First-principles data

When Ba2RuFeO6 (Fm-3m) is calculated with rev-vdW-DF2+U+SOC, the mean density of states in a window of roughly ±0.2 eV centred on E_F is 0.476 states/eV per atom, the largest on-site spin moment is 4.157 μB and the magnitude of the largest atomic orbital magnetic moment is 0.038 μB.

When Co2PtNi (P4/mmm) (-2.4% biaxial strain in the (001) plane, other dimensions held) is calculated with OFR2, the mean density of states in a window of roughly ±0.2 eV centred on E_F is 0.816 states/eV per atom, the mean Fermi velocity ⟨v_F⟩ is 3.878 10⁵ m/s, the near-E_F spin polarization is -54.68 % and the largest on-site spin moment is 1.781 μB.

When MoAl2 (I4/mmm) is calculated with DFT (PBEsol), the mean density of states in a window of roughly ±0.2 eV centred on E_F is 0.922 states/eV per atom and the mean Fermi velocity ⟨v_F⟩ is 3.042 10⁵ m/s.

When PdCuAuIn (Pmmm) (at 3 GPa) is calculated with DFT (PBEsol), the mean density of states in a window of roughly ±0.2 eV centred on E_F is 0.352 states/eV per atom and the mean Fermi velocity ⟨v_F⟩ is 7.791 10⁵ m/s.

When TiNbN2 (P4/mmm) (-1.6% biaxial strain in the (001) plane) is calculated with DFT (r2SCAN), the mean density of states in a window of roughly ±0.2 eV centred on E_F is 0.446 states/eV per atom, the mean Fermi velocity ⟨v_F⟩ is 7.952 10⁵ m/s and the mean in-plane stress (negative in compression) is -12.02 GPa.

We ran DFT (r2SCAN) on V6WMn (Cmmm) and found that its mean density of states in a window of roughly ±0.2 eV centred on E_F is 1.109 states/eV per atom.

When Ni2Co7 (Immm) (+1% biaxial strain in the (100) plane) is calculated with DFT (PBEsol), the mean density of states in a window of roughly ±0.2 eV centred on E_F is 1.080 states/eV per atom, the near-E_F spin polarization is -71.79 %, the largest on-site spin moment is 1.710 μB, the energy relative to the unstrained structure is 3.055 meV per atom and the mean in-plane stress (negative in compression) is 4.651 GPa.

When Lu2ZnSi2 (Immm) is calculated with AM05, the mean density of states in a window of roughly ±0.2 eV centred on E_F is 0.583 states/eV per atom.

We ran PBEsol+SOC on MnPd (P4/mmm) (+1% biaxial strain in the (001) plane) (remark: not the ground state; doubtful: the k-mesh, or the interpolation on it, may be too coarse) and found that its mean density of states in a window of roughly ±0.2 eV centred on E_F is 0.509 states/eV per atom.

When Ti2MnSe3S3 (Cm) is calculated with DFT (LDA), the mean density of states in a window of roughly ±0.2 eV centred on E_F is 0.277 states/eV per atom, the near-E_F spin polarization is -21.66 % and the largest on-site spin moment is 2.894 μB.

We ran DFT (LDA) on K2IrBr5 (P4/mmm) and found that its mean density of states in a window of roughly ±0.2 eV centred on E_F is 0.496 states/eV per atom.

We ran DFT (PBEsol) on HgCrF6 (R-3) and found that its mean density of states in a window of roughly ±0.2 eV centred on E_F is 0.809 states/eV per atom, its near-E_F spin polarization is 100 % and its largest on-site spin moment is 1.899 μB.

We ran DFT (r2SCAN) on Ag5Pt2 (I4/mmm) (on the lattice of Ag5Cu2) and found that its mean density of states in a window of roughly ±0.2 eV centred on E_F is 0.528 states/eV per atom.

When Nb2TiTaC4 (P3m1) is calculated with vdW-DF3-opt2 (remark: doubtful), the mean density of states in a window of roughly ±0.2 eV centred on E_F is 0.466 states/eV per atom.

We ran DFT (r2SCAN) on YNiCuZn (R3m) (+2% uniaxial strain along [11-20]) and found that its mean density of states in a window of roughly ±0.2 eV centred on E_F is 0.541 states/eV per atom, its mean Fermi velocity ⟨v_F⟩ is 5.389 10⁵ m/s, its energy relative to the unstrained structure is 2.401 meV per atom and its stress along the uniaxial loading direction (positive for tension) is 2.354 GPa.

We ran LDA (VWN) on Fe2AlB2 MAB phase and found that its mean density of states in a window of roughly ±0.2 eV centred on E_F is 0.662 states/eV per atom, its near-E_F spin polarization is -7.00 % and its largest on-site spin moment is 1.012 μB. When it is measured, the ordered moment is 1.4 μB (orthorhombic AlFe2B2 type, for Fe, neutron powder diffraction).

When CrRu3 (Pm-3m) (+1.6% uniaxial strain along [001]) is calculated with DFT (r2SCAN), the mean density of states in a window of roughly ±0.2 eV centred on E_F is 1.022 states/eV per atom, the mean Fermi velocity ⟨v_F⟩ is 4.560 10⁵ m/s, the energy relative to the unstrained structure is 3.038 meV per atom and the stress along the uniaxial loading direction (positive for tension) is 4.492 GPa.

We ran revTPSS on Au2SnSb (P4/mmm) and found that its mean density of states in a window of roughly ±0.2 eV centred on E_F is 0.438 states/eV per atom and its mean Fermi velocity ⟨v_F⟩ is 11.51 10⁵ m/s.

We ran DFT (r2SCAN) on LuAl2 (P6/mmm) and found that its mean density of states in a window of roughly ±0.2 eV centred on E_F is 0.342 states/eV per atom and its mean Fermi velocity ⟨v_F⟩ is 6.793 10⁵ m/s.

When HfZrMn3Ge4 (Fmm2) is calculated with BEEF-vdW, the mean density of states in a window of roughly ±0.2 eV centred on E_F is 0.406 states/eV per atom, the near-E_F spin polarization is 7.94 % and the largest on-site spin moment is 2.136 μB.

We ran WC on NpCo2Si2 (I4/mmm) (remark: not the ground state) and found that its mean density of states in a window of roughly ±0.2 eV centred on E_F is 1.646 states/eV per atom, its near-E_F spin polarization is 66.42 % and its largest on-site spin moment is 3.165 μB.

We ran DFT (r2SCAN) on BaSrAl4Ge4 (Cmmm) (remark: doubtful: it relaxed to a cell whose proportions differ from the given one's by over 8%) and found that its mean density of states in a window of roughly ±0.2 eV centred on E_F is 0.154 states/eV per atom.

We ran DFT (PBEsol) on Ti3NiS6 (R-3) and found that its mean density of states in a window of roughly ±0.2 eV centred on E_F is 0.362 states/eV per atom.

When Nb3MoRu2 (P4/mmm) (+1.5% uniaxial strain along [001]) is calculated with hybrid DFT (HSE06) (remark: doubtful: the k-mesh, or the interpolation on it, may be too coarse), the mean density of states in a window of roughly ±0.2 eV centred on E_F is 0.402 states/eV per atom.

When TaMoAuAl5 (Pmm2) (+0.5% biaxial strain in the (100) plane) is calculated with vdW-DF-cx, the mean density of states in a window of roughly ±0.2 eV centred on E_F is 0.303 states/eV per atom.

When Hf6PtAl2 (P-62m) (+1.6% uniaxial strain along [1-100], other dimensions held) is calculated with MVS, the mean density of states in a window of roughly ±0.2 eV centred on E_F is 0.604 states/eV per atom.

When CuMoFe2Pt4 (P4/mmm) (-0.75% biaxial strain in the (001) plane) is calculated with TM, the mean density of states in a window of roughly ±0.2 eV centred on E_F is 0.587 states/eV per atom, the near-E_F spin polarization is -11.68 % and the largest on-site spin moment is 2.968 μB.

We ran DFT (PBEsol) on Y8Au (P-62m) and found that its mean density of states in a window of roughly ±0.2 eV centred on E_F is 1.174 states/eV per atom.

We ran DFT (r2SCAN) on A15 Cr3Rh (+3% shear strain between [110] and [001]) and found that its mean density of states in a window of roughly ±0.2 eV centred on E_F is 1.493 states/eV per atom, its energy relative to the unstrained structure is 2.736 meV per atom and its shearing stress is 2.354 GPa.

When Hf2Co6C (Fm-3m) (spins alternating (111) planes) is calculated with HLE17, the mean density of states in a window of roughly ±0.2 eV centred on E_F is 0.640 states/eV per atom and the largest on-site spin moment is 0.602 μB.

We ran SCAN+rVV10 on Sr4AuHg3 (Pmm2) and found that its mean density of states in a window of roughly ±0.2 eV centred on E_F is 0.796 states/eV per atom.

We ran r2SCAN+rVV10 on CsHfSb (P4/nmm) and found that its mean density of states in a window of roughly ±0.2 eV centred on E_F is 0.976 states/eV per atom.